Calculated properties

crystal & symmetry & case & method & result & experiment \\
\hline
cubic Hf$_{32}$C$_{31}$ & Pm$\bar{3}$m & no spin & r2SCAN & atomic volume 12.7 Å³/atom & - \\
Cd2Ge2AsP3 & C2 & interstitial Fe & r²SCAN, against HSE06's band edges & defect donor level below the conduction band edge 0.19 eV; deepest defect level measured from the nearest band edge 0.30 eV & - \\
monoclinic Li$_{16}$Ta$_{15}$SbO$_{48}$ (0 1 0) surface & Cm & - & r2SCAN & γ$_{surf}$ 0.68 J/m^2 & - \\
orthorhombic Fe$_4$Ni$_5$Zn (0 0 1) surface & Pmmm & - & RPBE & E$_{ads}$(H) from RPBE -0.33 eV & - \\
wurtzite-derived Mg$_2$SbN$_3$ & - & - & r²SCAN+rVV10 & K$_0$ 127 GPa & - \\
CdI2-type PtO$_2$ & - & chromium dopant on a platinum site (Cr$_\text{Pt}$) & the study of a defect (r²SCAN+rVV10, against HSE06's band edges) & ΔE$_f$ of the defect at midgap under optimal growth conditions for its formation 1.06 eV & - \\
orthorhombic BiTa$_3$O$_9$ & Pnma & - & DD-RSH-CAM with spin-orbit coupling & calculated DD-RSH-CAM minimum direct gap minus fundamental gap 0.00 eV & - \\
trigonal Mg$_2$Cu$_3$Zn & P$\bar{3}$m1 & - & r²SCAN+rVV10 & weighted surface energy γ̄ (Wulff shape) 1.302 J/m^2; flatness of the minimum-surface-energy crystal shape 1.08; elongation of the Wulff polyhedron 1; Wulff crystal sphericity 0.94; E$_{form}$ (5 nm NP) 0.087 eV per atom & - \\
trigonal HgSb$_2$ & P$\bar{3}$m1 & - & r2SCAN & atomic volume 29.8 Å³/atom & - \\
Ga5P3Te3 & Pc & - & HSE06 & magnetization M 0.00 μB per atom & - \\
TmCoGe & Pnma & (201) surface, no spin & PBEsol & γ$_{surf}$ 1.60 J/m^2 & - \\
trigonal Sr$_2$Bi$_2$S$_5$ (0001) surface & P$\bar{3}$m1 & - & r2SCAN & IP 6.90 eV & - \\
Ti8CN7 & Fm-3m & (100) surface & RPBE & E$_{ads}$(H) from RPBE 0.30 eV; E$_{ads}$(N) from RPBE 0.04 eV; RPBE adsorption energy difference E$_{ads}$(H) − E$_{ads}$(N) 0.251 eV & - \\
rhombohedral Ti$_2$In$_2$N & R$\bar{3}$m & - & r²SCAN+rVV10 & theoretical density 6.93 g/cm3; formation energy with respect to competing phases 35 meV/atom; cohesive energy E$_c$ 4.96 eV per atom; DOS at the Fermi level 0.54 per eV per atom & - \\
MgZnSeS & P3m1 & (11-20) surface & r²SCAN+rVV10 & γ$_{surf}$ 0.62 J/m^2 & - \\
zircon LuVO$_4$ & - & - & r²SCAN, quasi-harmonic to first order & mean linear thermal expansion coefficient at 300 K from r2SCAN 3.8 ppm/K; r2SCAN average linear TEC in the range 300–1000 K 4.8 ppm/K; r2SCAN Grüneisen parameter γ at 300 K 0.70; r2SCAN thermal pressure coefficient at 300 K 1.67 MPa/K; r2SCAN a-axis CTE at 300 K 1.2 ppm/K; α$_b$ (300 K, r2SCAN) 1.2 ppm/K & linear thermal expansion coefficient = 6.34 10⁻⁶/K (zircon, 298 to 1273 K, average over axes, high-temperature XRD), linear thermal expansion coefficient = 3.6 10⁻⁶/K (in the basal plane, 298 to 1273 K, high-temperature powder XRD) \\